DFT-PBE run on La-123 (La-123), S replacing O (site 4 of 4), 1-in-14 replacement finished: lattice parameter a = 3.969 Å, lattice parameter b = 4.023 Å, c lattice constant = 12.13 Å, average nearest-neighbor distance at the 2-coordinate dopant site = 2.163 Å, relative change in volume per atom = 4.758 %
DFT (LDA) run on IrMn (#123) (remark: doubtful) finished: net magnetization = 0.39 Bohr magnetons per atom
DFT-PBE run on (112̄0) CGeSi₂ surface (#156), film thickness 3.4 Å (remark: doubtful: it includes the strain energy of another functional's geometry) finished: specific surface energy = 0.34 J m⁻²
r2SCAN+rVV10 run on C₆Nb₅Ta (#174), neutral Nb vacancy defect (site 4 of 4), 36-atom simulation cell finished: density of states within about 0.4 eV of the Fermi energy = 0.300 states/eV per atom
DFT (r2SCAN) run on (112̄0) MoN₃W₂ surface (#187), film thickness 8.5 Å finished: calculated bandgap = 0.00 eV
GFN1-xTB (tight binding) run on Si₁₁Sn (#5) finished: calculated bandgap = 0.27 eV
PBE+D2 run on (100) marcasite-type ruthenium diphosphide surface (#58), film thickness 7.7 Å finished: work function = 4.91 eV
PET-MAD-S 1.6 (machine-learned potential) run on hexagonal close-packed silver finished: V/N = 17.5 Å3/atom [measured: volume 17.81 Å³/atom (diffraction)]
PBE+D3(BJ) run on SSeSn (#8), two-dimensional (2D) nanosheet, 1-layer slab (remark: doubtful) finished: CBM depth below vacuum = 5.13 eV
WC run on (100) ReSi₄Ta surface (#12), film thickness 15.8 Å (remark: doubtful: it includes the strain energy of another functional's geometry) finished: specific surface energy = 2.38 J m⁻²
SCAN run on GaAl2PAs2 (P3m1), (11-20) surface, 4.0 Å film finished: valence band maximum below the vacuum level = 5.87 eV
DFT-PBE run on CHf₅N₄ (#87) finished: lattice parameter a = 7.210 Å, c lattice constant = 4.556 Å
HSEsol run on ε-indium monoselenide, two-dimensional (2D) nanosheet, 2L finished: calculated bandgap = 1.72 eV [measured: InSe (P-6m2): optical gap 1.9 eV (film, 2 layers, 300 K, photoluminescence)]
mBJ run on ordered Ge₁.₅Si₁.₅N₄ (#6), neutral Ge vacancy defect (site 1 of 3), 28-atom simulation cell finished: total spin moment per cell = 4 Bohr magnetons, maximum atom-resolved spin moment = 0.621 Bohr magnetons
PET-OMAD-S (machine-learned potential) run on (110) IrNbTa₂ surface (#225), film thickness 4.5 Å finished: specific surface energy = 2.35 J m⁻²
DFT-PBEsol run on (112̄0) FeNi surface (#187), film thickness 6.2 Å finished: net magnetization = 1.73 Bohr magnetons per atom
DFT-PBEsol run on YSc4AlInN7 (Cm) finished: E_form = -1.55 eV per atom
DFT-PBEsol run on antifluorite Mg2Sn (Fm-3m) finished: lattice parameter a = 6.736 Å [measured: a = 6.75 Å (300 K)]
WC run on Ca₂InMg₃ (#166) finished: density of states within about 0.4 eV of the Fermi energy = 0.604 states/eV per atom
PET-OMat-S (machine-learned potential) run on MoTi (#67) finished: V/N = 16.3 Å3/atom
DFT-PBE run on H₆SiZn (#74) finished: lattice parameter a = 6.364 Å, lattice parameter b = 6.426 Å, c lattice constant = 9.340 Å
r2SCAN+D3(BJ) run on (112̄0) AsCd₂Cl surface (#156), film thickness 4.5 Å finished: valence band maximum below the vacuum level = 5.71 eV
MACE-MPA-0+D3(BJ) (machine-learned potential) run on strontium titanate (#127) finished: V/N = 12.0 Å3/atom [measured: SrTiO3 (Pm-3m): volume 11.91 Å³/atom (diffraction)]
DFT (LDA) run on iron monoaluminide, (110)-oriented film, thickness: approx. 8 Å finished: density of states within about 0.2 eV of the Fermi energy = 1.085 states/eV per atom, spin polarization ratio near the Fermi energy = -60.05 %, maximum atom-resolved spin moment = 1.953 Bohr magnetons